First-principles data

compound, space group, case, functional, remark, result, lab value
SrPbW2O8, I-4, on the lattice of BaSrW2O8, HSE06+BSE, -, Eb^exc of the direct-exciton ground state 1.177 eV; optical gap (lowest bright exciton) 4.251 eV; refractive index n at 589 nm with electron-hole interaction 2.160, -
RbKCdO2, I4mm, +3% biaxial strain in the (001) plane, HSE06+BSE, -, Eb^exc of the direct-exciton ground state 1.381 eV; optical gap (lowest bright exciton) 2.288 eV; lowest photon energy hν with α ≥ 10 μm⁻¹ 2.175 eV, -
double perovskite Sr2YSbO6, -, at 8 gigapascals, HSE06+BSE, -, Eb^exc of the direct-exciton ground state 0.982 eV; refractive index n at 589 nm with electron-hole interaction 1.938, -
GaNBr, C2/m, -, HSE06+BSE, -, Eb^exc of the direct-exciton ground state 0.504 eV; optical gap (lowest bright exciton) 2.799 eV; refractive index n at 589 nm with electron-hole interaction 2.493, -
CI3F3Si, C2/m, at 1.5 GPa, HSE06+BSE, -, Eb^exc of the direct-exciton ground state 1.266 eV, -
Ba2HFBr2, P-4m2, -, HSE06+BSE, -, Eb^exc of the direct-exciton ground state 0.562 eV; optical gap (lowest bright exciton) 4.338 eV; refractive index n at 589 nm with electron-hole interaction 1.990, -
scheelite-type BaWO4, -, under biaxial strain of +1% in the (100) plane, HSE06+BSE, -, Eb^exc of the direct-exciton ground state 2.087 eV; optical gap (lowest bright exciton) 4.635 eV; refractive index n at 589 nm with electron-hole interaction 1.913, unstrained BaWO4 (I41/a): refractive index 1.84
MgLa2HfO6, R3, lattice parameters set to MgY2HfO6 values, HSE06+BSE, doubtful, Eb^exc of the direct-exciton ground state 0.679 eV; optical gap (lowest bright exciton) 5.760 eV; lowest photon energy hν with α ≥ 10 μm⁻¹ 5.721 eV; 589 nm reflectivity 13.28 %; RI at 589 nm 2.147, -